formula  space group  observed  method  result
ilmenite-type MnO3V  P-1  -  r²SCAN  calculated minimum vertical gap between the valence and conduction bands 0.38 eV
Lu4O14ReV3  R-3m  -  PBE0  calculated minimum vertical gap between the valence and conduction bands 2.28 eV; ρ_calc 8.48 g/cc
BiFe2NaO5  P4/mmm  -  r2SCAN+rVV10  calculated minimum vertical gap between the valence and conduction bands 1.73 eV
GaMo2O6  Pc  -  r2SCAN+U  calculated minimum vertical gap between the valence and conduction bands 1.24 eV
BiFO  P4/mmm  BiFO (P4/nmm): band gap = 3.6 eV (approximate value)  PBE  calculated minimum vertical gap between the valence and conduction bands 2.09 eV
BrO2STl  Pmmn  -  HSE06  calculated minimum vertical gap between the valence and conduction bands 2.68 eV
Be4MgN4Zn  P-3m1  -  HSEsol  calculated minimum vertical gap between the valence and conduction bands 5.80 eV; ρ_calc 4.05 g/cc; energy relative to the most stable decomposition products 38 meV per atom
Ba2HfMgTe5  Cmc2_1  -  r²SCAN  calculated minimum vertical gap between the valence and conduction bands 0.74 eV
BiO2  I4_1/a  BiO2 (C2/c): band gap = 2.0 eV (powder)  HSE06  calculated minimum vertical gap between the valence and conduction bands 2.07 eV
BaGeO6Te  P312  -  HSEsol  calculated minimum vertical gap between the valence and conduction bands 5.41 eV; ρ_calc 5.60 g/cc; energy relative to the most stable decomposition products -56 meV per atom
AsBaNa  P6_3/mmc  -  HSE06  calculated minimum vertical gap between the valence and conduction bands 1.37 eV
ordered Rb0.25Li0.75F  P-62c  -  r2SCAN0  calculated minimum vertical gap between the valence and conduction bands 9.27 eV; ρ_calc 2.65 g/cc; energy relative to the most stable decomposition products 49 meV per atom
BrCu-IV  P4/nmm  BrCu (F-43m): band gap = 2.94 eV (298 K)  r2SCAN+rVV10  calculated minimum vertical gap between the valence and conduction bands 1.32 eV
Rb2BaCl4  I-42d  -  r2SCAN0  calculated minimum vertical gap between the valence and conduction bands 7.64 eV; ρ_calc 3.42 g/cc; energy relative to the most stable decomposition products 8 meV per atom
CoSeO3·H2O  P-1  -  r2SCAN+U  calculated minimum vertical gap between the valence and conduction bands 3.88 eV
B13Li3N14  Pm  -  r2SCANh  calculated minimum vertical gap between the valence and conduction bands 1.21 eV; ρ_calc 2.17 g/cc; energy relative to the most stable decomposition products 53 meV per atom
Br6K2Sn  P4/mnc  -  HSE06  calculated minimum vertical gap between the valence and conduction bands 2.63 eV
Cl3Li11P2S9  P1  -  HSE06  calculated minimum vertical gap between the valence and conduction bands 3.43 eV
GeIn2P2  R3m  -  HSE06  calculated minimum vertical gap between the valence and conduction bands 0.72 eV
Br2HgSe6  C2/m  -  HSE06  calculated minimum vertical gap between the valence and conduction bands 1.96 eV
GeMnO4  I4_1md  -  r²SCAN  calculated minimum vertical gap between the valence and conduction bands 1.53 eV
K2PdO2  Immm  -  PBE  calculated minimum vertical gap between the valence and conduction bands 1.51 eV
wurtzite AlP  P63mc  AlP (F-43m): smallest direct gap = 3.6 eV (298 K); AlP (zincblende, F-43m): density = 2.38 g/cm³  HSE06  calculated minimum vertical gap between the valence and conduction bands 3.20 eV; ρ_calc 2.34 g/cc; energy relative to the most stable decomposition products -563 meV per atom
F6InRb2Tl  Fm-3m  -  HSE06  calculated minimum vertical gap between the valence and conduction bands 5.58 eV; ρ_calc 4.77 g/cc; energy relative to the most stable decomposition products 32 meV per atom